Calculated properties

r2SCAN gives ordered Ba<sub>0.5</sub>Ca<sub>0.5</sub>Ag<sub>2</sub>GeS<sub>4</sub> (P222) a ΔH<sub>f</sub> of -0.88 eV/atom. LDA gives Ti4VC2N3 (R3m) (remark: doubtful: it includes the strain energy of another functional's geometry) a ΔH<sub>f</sub> of -1.70 eV/atom. r2SCAN+D3(BJ) predicts that ordered TiSe<sub>1.5</sub>Te<sub>0.5</sub> (P-6m2) (uniaxial strain ε = +1.2% along [0001]) has a lattice parameter along the a axis of 3.537 Å, a cell parameter along the c axis of 26.08 Å, a crystallographic density D<sub>x</sub> of 5.411 g/cm³, an average nearest-neighbor distance of 2.624 Å, a shortest center-to-vertex distance in the Te coordination polyhedron of 2.744 Å and a first-shell Te bond distance (max.) of 2.744 Å. HSE06 predicts that MnFe3Al4 (P4/mmm) (remark: doubtful: it relaxed to a cell whose proportions differ from the given one's by over 8%) has a ΔH<sub>f</sub> of -0.16 eV/atom. HSE06 gives Al<sub>2</sub>Li (Fm-3m) a calculated band gap of 0.00 eV. WC predicts that F<sub>3</sub>La (P6<sub>3</sub>/mmc) has a reciprocal of the direction-averaged inverse hole effective mass of 1.276 mₑ. HSE06 gives Al<sub>2</sub>BaO<sub>6</sub>Zr (R32) a volume per atom of 10.8 Å3/atom. PBEsol+SOC predicts that PdCo3 (P63/mmc) (spins parallel) has an average DOS within approximately ±0.2 eV of the Fermi level of 0.676 states/eV per atom, a largest local spin magnetic moment μ<sub>spin</sub> of 1.776 Bohr magnetons and a maximum absolute m<sub>orb</sub> over all atomic sites of 0.075 Bohr magnetons. PET-OMat-S (machine-learned potential) gives BaMn<sub>3</sub>O<sub>4</sub> (Cmmm) a volume per atom of 17.2 Å3/atom. rev-vdW-DF2 gives Pt3PdTe8 (R-3m) an average DOS within approximately ±0.4 eV of the Fermi level of 0.410 states/eV per atom. PBEsol gives Heusler Co<sub>2</sub>SnTi (Fm-3m) (+1.5% (110) biaxial strain) an average DOS within approximately ±0.2 eV of the Fermi level of 0.416 states/eV per atom, a mean Fermi velocity ⟨v<sub>F</sub>⟩ of 2.684 10⁵ m/s, a DOS spin polarization near E<sub>F</sub> of 32.41 %, a largest local spin magnetic moment μ<sub>spin</sub> of 1.022 Bohr magnetons, a ΔE vs. the undeformed cell of 5.752 meV/atom and a half-trace of the in-plane stress tensor (compression negative) of 4.641 GPa. In the lab, unstrained Co2SnTi (Fm-3m) shows an ordered moment of 1.03 μB (for Co, Moment per Co). HSE06 gives AsO<sub>6</sub>P<sub>2</sub>Tl (P2<sub>1</sub>) a calculated band gap of 4.83 eV. ωB97X gives AgCu<sub>3</sub>Te<sub>4</sub>Ti (I222) a calculated minimum direct energy gap of 5.804 eV. HSE06 gives Ga<sub>2</sub>Mn<sub>2</sub>S<sub>5</sub> (P-3m1) (↑↓↑↓ spin stacking of (11-20) planes) a largest local spin magnetic moment μ<sub>spin</sub> of 4.487 Bohr magnetons. HSE06+D3(BJ) gives Hf<sub>2</sub>S<sub>8</sub>SnZr (P1) (at a pressure of 1.5 GPa) a calculated minimum direct energy gap of 1.514 eV. r2SCAN gives ordered Sr<sub>0.5</sub>Ca<sub>0.5</sub>Ti<sub>2</sub>O<sub>5</sub> (P1) a calculated minimum direct energy gap of 3.382 eV.